{"formula": "TiGeO4", "sg": "Cmmm", "case": "keeping the SnGeO4 lattice", "xc": "PBEsol", "lowest zone-centre optic mode frequency (negative when imaginary) [cm^-1]": -173.7}
{"formula": "Hg5S3Te2", "sg": "R3m", "xc": "PET-OMat-S (machine-learned potential)", "ΔHf [eV per atom]": -0.10}
{"formula": "CdGeCS", "sg": "Pmm2", "xc": "rev-vdW-DF2", "V/N [Å³/atom]": 18.1}
{"formula": "low-cristobalite AlPO4", "sg": "C2221", "xc": "MACE-MPA-0 (machine-learned potential)", "V/N [Å³/atom]": 16.0, "experiment": "AlPO4 (P3121): volume = 12.89 Å³/atom (diffraction)"}
{"formula": "Ag2Cu3NiSn2", "sg": "R3m", "case": "at p = 1.5 GPa", "xc": "PBE", "a [angstrom]": 4.452, "lattice constant c [angstrom]": 22.19, "density [g/cm^3]": 9.187, "mean NN distance [angstrom]": 2.643, "min. Sn–1NN distance [angstrom]": 2.690, "d_max from Sn to its first coordination shell [angstrom]": 3.064}
{"formula": "PdSi", "sg": "P213", "xc": "AM05", "V/N [Å³/atom]": 13.9, "experiment": "PdSi (Pnma): volume = 14.51 Å³/atom (diffraction)"}
{"formula": "ordered In0.5Al0.5P0.5Sb0.5", "sg": "Pmm2", "case": "+2.4% uniaxial deformation along [001], cell otherwise fixed", "xc": "PBEsol", "lowest zone-centre optic mode frequency (negative when imaginary) [cm^-1]": 64.91}
{"formula": "rhodochrosite (MnCO3)", "sg": "R-3c", "xc": "r²SCAN", "density [g/cm^3]": 3.739, "mean NN distance [angstrom]": 1.470, "a [angstrom]": 4.774, "lattice constant c [angstrom]": 15.52, "mean Mn-site bond distance (CN = 6) [angstrom]": 2.184, "experiment": "density = 3.7 g/cm³ (hexagonal, 298 K), a = 4.777, c = 15.664 Å (rhodochrosite)"}